DFT results

GaAl2Sb3 (space group Cc) by PBEsol -> lattice constant a 7.532 Å, lattice constant b 13.05 Å, lattice constant c 7.532 Å, density 4.654 g/cm³, mean distance to the nearest neighbour 2.656 Å, β of the conventional cell 109.4 °
cubic HfO2 by PBEsol -> density 11.05 g/cm³, mean distance to the nearest neighbour 2.174 Å, lattice constant a 5.021 Å, mean distance from the Hf site to its 8 nearest neighbours 2.174 Å; vs experiment: density = 10.3 g/cm³ (fluorite, high-temperature phase), a = 5.115 Å (fluorite)
NbP (space group Pnma), +3.6% biaxial strain in the (100) plane by PBEsol -> longest distance from Nb to its first shell of neighbours 2.739 Å, strain normal to the (100) plane -2.923 %
KPdNiF5 (space group #74) by PBE+U -> lattice constant a 6.151 Å, lattice constant b 7.401 Å, lattice constant c 10.70 Å
ordered Cd0.25Mg0.75O (space group #156), [0001]–[11-20] shear strain: +1.8% by PBE -> mean electron mass 0.33 m_e
WMoN2 (space group P3m1) by PET-OMAD-S (machine-learned potential) (remark: without LO-TO splitting) -> top optical phonon 739 cm-1
hexagonal GeSb4Te7 (space group P-3m1) by LDA (remark: doubtful: the gap is so narrow that the bands may be crossed or inverted) -> calculated band gap 0.06 eV; vs experiment: GeSb4Te7 (amorphous): optical gap = 0.5 eV (film, optical transmission)
ordered Si0.5Sn0.5 (space group #8), (010) in-plane biaxial strain of -2% by PBE -> density of states within about 0.2 eV of the Fermi level 0.074 states/eV per atom, energy relative to the unstrained cell 8.319 meV/atom, mean in-plane stress, positive in tension -2.371 GPa
CsKAgInCl6 (space group #129) by PET-OMat-S (machine-learned potential) -> volume 30.5 Å³/atom
BaSrZrNbO6 (space group #99) by PBE -> density 5.863 g/cm³, mean distance to the nearest neighbour 2.225 Å, lattice constant a 4.149 Å, lattice constant c 8.312 Å, mean distance from the Sr site to its 12 nearest neighbours 2.907 Å
ZnAl2O4 spinel (space group #227), (001) in-plane biaxial strain of -3% by HSE06@PBE -> calculated band gap 5.92 eV
Ti6PtPd (space group P4/mmm) by WC -> density of states within about 0.2 eV of the Fermi level 1.627 states/eV per atom, spin polarisation near the Fermi level -8.44 %, largest spin moment on one atom 0.569 μB
ordered ZnS0.625Se0.375 (space group #156) by MACE-MPA-0 (machine-learned potential) -> elastic constant C44 24.86 GPa, Poisson's ratio (Hill average) 0.301, longitudinal speed of sound in a polycrystal 4.803 km/s, transverse speed of sound in a polycrystal 2.561 km/s, elastic Debye temperature 306.3 K
GaInSb2 (space group P3m1), +2% biaxial strain in the (0001) plane by LDA -> volume 31.6 Å³/atom
BaInBi (space group #194) by WC -> volume 36.7 Å³/atom
CoNi2Cu3Sn2 (space group #6), uniaxial [100] strain of -1.5% by PBE -> calculated band gap 0.00 eV
CdCl2-type CoCl2 by rev-vdW-DF2 -> volume 20.0 Å³/atom; vs experiment: volume = 21.09 Å³/atom (diffraction)
WVS4, sheet by WC -> calculated band gap 0.00 eV
hexagonal close-packed Ru, (0001) in-plane biaxial strain of -0.5% by r2SCAN -> density of states within about 0.2 eV of the Fermi level 0.727 states/eV per atom, mean Fermi velocity 7.342 10⁵ m/s
TiO2, 2D form by CHGNet 0.3.0 (machine-learned potential) -> mean in-plane Young's modulus of the sheet 95.02 N/m
Cu2CdSnTe2S2 (space group #42), (001) in-plane biaxial strain of +3% by r2SCAN -> energy relative to the unstrained cell 8.648 meV/atom, mean in-plane stress, positive in tension 1.764 GPa
Mg2ZnO3 (space group #139), (001) in-plane biaxial strain of +1.5% by GLLB-SC -> calculated band gap 4.57 eV
YSc2AlN4 (space group #8) by r2SCAN -> calculated smallest direct gap 1.730 eV
Ta2O5 (space group C2/m), +0.8% uniaxial strain along [010] by PBEsol -> calculated band gap 3.11 eV; vs experiment: unstrained Ta2O5 (phase not stated): band gap = 4.2 eV (300 K)
Mg6SeTe5 (space group #164) by PBEsol -> mean electron mass 0.22 m_e
Sr2OI2 (space group #65) by r2SCAN (remark: doubtful) -> hole mass (harmonic mean over directions) 0.569 m_e
CdGe2I6 (space group #164) by rVV10 -> shear modulus (Hill average) 9.26 GPa, Young's modulus (Hill average) 24.04 GPa, elastic constant C11 39.66 GPa, elastic constant C12 14.57 GPa, elastic constant C13 11.05 GPa
rock-salt ZnTe by MACE-MPA-0 (machine-learned potential) -> volume 23.9 Å³/atom; vs experiment: ZnTe (F-43m): volume = 28.22 Å³/atom (diffraction)
δ-WN by PBEsol -> volume 10.1 Å³/atom; vs experiment: volume = 10.23 Å³/atom (diffraction)
antifluorite Mg2Sn (space group Fm-3m) by SevenNet-0 (machine-learned potential) -> bulk modulus 37 GPa; vs experiment: bulk modulus = 41.3 GPa (Voigt average from measured stiffnesses)
Mo6AlGa (space group Pm-3) by LDA -> energy of formation -0.24 eV/atom
TiTaS2Te2, 2D form, -2% in-plane biaxial strain by PBE -> density of states within about 0.2 eV of the Fermi level 0.594 states/eV per atom